Computed values

ZnTi4GeC2 (P-6m2) by HSE06 hybrid DFT → electronic DOS in a window of about ±0.4 eV centered on the Fermi energy 0.332 states/eV per atom
SrCaSi (F-43m) by DFT (PBEsol) → average volume per atom 32.7 A^3/atom [experimental value: SrCaSi (Pnma): volume 30.63 Å³/atom (diffraction)]
Mg2TiO4 (P4122), Ga substituting for Mg (6-fold site), 1 in 8 by mTASK → net spin magnetic moment per cell 1 μB, largest atomic spin magnetic moment 0.347 μB
ordered InTe0.5Se0.25S0.25 (R3m), Cl substituting for Te (ClTe) (site 2 of 2), substitution level 1/8 by r²SCAN+D4 → ΔE_sub -0.05 eV
bismuth oxysulphide(100) slab (Pnnm), 5.7 Å thin film by HSE06 hybrid DFT → EA 3.74 eV
SnGeTe2 (Pmc21), sheet, 1 layer by HSE06 hybrid DFT (remark: doubtful) → E_vac − E_VBM 4.25 eV
WNb3SeTe7 (Cm), Sb substituting for Se (SbSe), substitution level 1/4 by rev-vdW-DF2 (remark: doubtful: it includes the strain energy of another functional's geometry) → ΔE_sub 1.39 eV
SnTiHfS6 (Cm) by r²SCAN+D3(BJ) → Sn–neighbour distance averaged over the 6 closest atoms 2.556 Å, Ti–neighbour distance averaged over the 6 closest atoms 2.454 Å
Al2Si2P3Br3 (P31m), sheet, 1 layer by DFT-LDA (remark: doubtful) → EA 4.00 eV
CuBr2 (C2/m), sheet, 2 layers by rev-vdW-DF2 → electronic DOS in a window of about ±0.2 eV centered on the Fermi energy 0.701 states/eV per atom
CuNiSr2As2 (P-6m2), neutral As vacancy (VAs) (next to 3 Ni), 24-atom supercell, referenced to the pure elements by HSE06 hybrid DFT (remark: doubtful: it includes the strain energy of another functional's geometry) → formation energy E_f 3.66 eV
B1 uranium monoantimonide(110) slab, 8.6 Å thin film by DFT (PBEsol) → mean nearest-neighbor separation 3.020 Å, extent of the slab's atomic coordinates along the surface normal 6.970 Å, shortest interatomic distance 2.986 Å
MgGe2I6 (C2/m), sheet, 2 layers by rVV10 → EA 3.73 eV
MgBeSn2As4 (I-4), (100) surface, 11.6 Å film by r2SCAN meta-GGA → calculated VBM–CBM gap 0.94 eV
fluorite-type Sn2Pt (Fm-3m), In substituting for Pt (InPt), substitution level 1/8 by OFR2 (remark: doubtful) → electronic DOS in a window of about ±0.4 eV centered on the Fermi energy 0.470 states/eV per atom
ZnPd4Pt4(100) slab (I4/mmm), 8.2 Å thin film by vdW-DF2 → electronic DOS in a window of about ±0.2 eV centered on the Fermi energy 1.369 states/eV per atom
In8Mg4Ba (C2/m), neutral In vacancy (VIn) (site 1 of 4), supercell of 26 atoms by r2SCAN meta-GGA → electronic DOS in a window of about ±0.4 eV centered on the Fermi energy 0.398 states/eV per atom
CdBaS2(001) slab (Pnma), 6.9 Å thin film by HISS → calculated E_g (direct) 3.555 eV
gallium(III) arsenate (C2221) by r2SCAN meta-GGA → unit-cell parameter a 7.047 Å, length of lattice vector b 7.065 Å, c 7.144 Å, density 3.896 g/cm3, mean nearest-neighbor separation 1.708 Å, shortest interatomic distance 1.684 Å [experimental value: a = 7.059, b = 7.089, c = 7.098 Å (powder X-ray diffraction, on the paper's own axes); GaAsO4 (hexagonal, P3121): density 4.2 g/cm³]
ordered Ga0.6Al0.4P0.8Sb0.2(11-20) slab (R3m), 3.9 Å thin film by HISS → calculated VBM–CBM gap 2.76 eV
Zn2MgO3(010) slab (Pmn21), 9.6 Å thin film by r2SCAN meta-GGA → calculated VBM–CBM gap 1.88 eV [experimental value: Zn2MgO3 (alloy, P63mc): band gap 3.99 eV (film, optical transmission)]
ordered Sr0.5Ca0.5SO4 (P-3m1), Cl substituting for O (ClO) (1-fold site), substitution level 1/24 by r²SCAN+D3(BJ)-ATM → net spin magnetic moment per cell 1 μB, largest atomic spin magnetic moment 0.262 μB
Ni2FeMn2 (C2/m) by DFT (PBEsol) → Ni–neighbour distance averaged over the 12 closest atoms 2.475 Å
Pt3Al (I4/mcm), Pd substituting for Al, 12.5% Pd by PBEsol+DMFT → largest long-lived d-shell local moment in the paramagnetic state 0.072 μB, maximum equal-time d-shell moment 0.762 μB
GaNi3Y4 (Pmm2) by DFT (PBEsol) → electronic DOS in a window of about ±0.4 eV centered on the Fermi energy 0.794 states/eV per atom
CuZnGa2In2O8 (Pm) by SCAN → magnetic moment per atom 0.07 μB per atom
AlCu2Mn Heusler alloy by DFT (PBEsol) → electronic DOS in a window of about ±0.4 eV centered on the Fermi energy 0.380 states/eV per atom, spin polarisation of the electronic states near the Fermi level -11.03 %, largest atomic spin magnetic moment 3.357 μB [experimental value: ordered moment 3.7 μB (for Mn, 77 K, neutron diffraction)]
HfZr3Ti4As4 (Amm2) by HSE06 hybrid DFT → average volume per atom 17.4 A^3/atom
HfSi2 (P6222) by r2SCAN meta-GGA → unit-cell parameter a 4.939 Å, c 6.822 Å, density 8.112 g/cm3, mean nearest-neighbor separation 2.666 Å, shortest interatomic distance 2.647 Å [experimental value: HfSi2 (C49, Cmcm): density 8030 kg/m³]
Cu4Pt3 (R3) by MACE-MPA-0 (machine-learned potential) → enthalpy of formation -0.11 eV per atom
stannous sulfide(001) slab (P4/nmm), 23.0 Å thin film by MVS → EA 3.53 eV [experimental value: SnS (Pnma): electron affinity 3.65 eV (single crystal, 300 K, XPS and IPES)]
MgRuFeP2 (I-4m2), neutral Ru vacancy, 25-atom cell by PBEsol+DMFT → largest long-lived d-shell local moment in the paramagnetic state 0.340 μB, maximum equal-time d-shell moment 1.692 μB